DFT results

With LDA, we obtain for monoclinic cobalt nickel silicide (Co3Ni2Si10) (C2/m) (ε = +2% along [001], all other strain components zero) an average DOS within approximately ±0.4 eV of the Fermi level of 0.227 states/eV per atom. Calculations on tetragonal tantalum vanadium oxide (TaVO5) (I4mm) with PET-OMAD-S (machine-learned potential) yield a mean atomic volume of 17 Å3/atom. When TaVO5 (Pnma) is measured, the volume is 16.19 Å³/atom (diffraction).